Y6Pd2LiZn3 (space group I4mm)
functional: PBEsol
remark: without LO-TO splitting
highest Γ-point phonon frequency: 338 1/cm

Ba2Li3Ge (space group R-3m)
functional: PBEsol
formation energy: -0.15 eV atom⁻¹

gupeiite (triiron silicide), -1.6% axial strain in the [001] direction
functional: LDA
net spin moment: 0.98 μB/atom
experiment: unstrained Fe3Si (D0_3 (AlFe3 type), Fm-3m): saturation moment per atom 1.21 μB (6.5 K)

Rb2CaCd2Te4 (space group C2/m)
functional: PBEsol+D3
calculated band gap E_g: 1.33 eV

InSbSe3 (space group Cmc2_1), -3% axial strain in the [100] direction
functional: mTASK
calculated smallest valence-to-conduction band gap at the same k-point: 1.588 eV
experiment: unstrained InSbSe3 (Pnma): band gap 0.92 eV (optical measurement)

Sn3Si2 (space group Imm2), -0.5% axial strain in the [010] direction
functional: HSE12s
strain energy per atom: 0.241 meV atom⁻¹
σ (uniaxial, tension positive): -0.538 GPa

HgZnSSe (space group R3m)
functional: PET-MAD-S 1.6 (machine-learned potential)
bulk modulus B_0: 57 GPa

cristobalite-type aluminum phosphate (space group I-4), ε_biax = -3% in the (001) plane, all other strains zero
functional: HSE06
mean nearest-neighbour distance: 1.555 Å
distance from phosphorus to the closest atom in its first coordination shell: 1.519 Å
first-shell P bond distance (max.): 1.519 Å